First-principles data

Formula, Symmetry, System, Method, Remark, Result, observed
ZrSe2I2, C2/m, -, optB88-vdW, -, average electron effective mass 0.96 m_0, -
ordered Sr0.5Ca0.5AuGa, P-3m1, -, optPBE-vdW, -, lowest optical-branch frequency at the BZ center (negative for an imaginary mode) 56.26 cm^-1, -
MoF2Cl2, P2/c, under 4.5 GPa, GW (G0W0@HSE06), -, computed electronic band gap 2.78 eV, -
Y3Sc2AlN6, P4/mmm, -, HSE12, -, cell volume per atom 12.6 A^3/atom, -
HfTa2S4Se2, P-3m1, -, rVV10, without LO-TO splitting, highest phonon wavenumber at q = 0 (without LO–TO splitting) 338 cm^-1, -
TaVB4, Immm, -, r2SCAN+SOC, -, density of states within about 0.2 eV of the Fermi energy 0.379 states/eV per atom, -
Al2GaN3, R3, -, DD-RSH-CAM, -, computed direct band gap 5.504 eV, "Al2GaN3 (alloy, P63mc): band gap = 4.87 eV (film, optical transmittance and reflectance)"
InGa2BAs4, R3m, ε_biax = -2.4% in the (0001) plane, GFN1-xTB (tight binding), -, cell volume per atom 20.9 A^3/atom, -
MgYZnGe2, P3m1, -, r2SCAN meta-GGA, -, "density of states within about 0.2 eV of the Fermi energy 0.406 states/eV per atom; isotropically averaged Drude plasma energy 4.745 eV; ab-plane unscreened plasma frequency 4.734 eV; intraband plasma energy for polarisation parallel to the c axis 4.767 eV; direction-averaged ρλ 15.38 10⁻¹⁶ Ω m²; bulk resistivity × MFP, basal plane 15.43 10⁻¹⁶ Ω m²", -
ScRhH6, R-3m, -, r2SCAN meta-GGA, -, computed direct band gap 0.809 eV, -
Li6AsSb, P-6m2, -, DFT (PBEsol), -, formation energy from the elements -0.66 eV atom⁻¹, -
Ga3AlPAs3, Pmm2, +1.5% uniaxial strain along [010], r2SCAN meta-GGA, -, E(ε) − E(0) 1.923 meV atom⁻¹; uniaxial stress (tension positive) 1.839 GPa, -
Sc3IrGa2Al3, P-62m, -, HSE06 hybrid DFT, doubtful: it includes the strain energy of another functional's geometry, formation energy from the elements -0.91 eV atom⁻¹, -
TiAl3-type VPt3, -, ε_biax = +3% in the (100) plane, MACE-MPA-0 (machine-learned potential), -, cell volume per atom 15.3 A^3/atom, unstrained VPt3 (I4/mmm): volume = 14.36 Å³/atom (diffraction)
Si2Sb2Te3Se3, P1, -, r2SCAN+D3(BJ), -, mean nearest-neighbor distance dNN(Se) 2.281 Å, -
WPd2, Immm, ε_biax = +1% in the (001) plane, AM05, -, density of states within about 0.2 eV of the Fermi energy 0.573 states/eV per atom; average Fermi velocity 4.987 10⁵ m/s; E(ε) − E(0) 4.674 meV atom⁻¹; mean in-plane stress σ∥ (positive = tensile) 5.235 GPa, -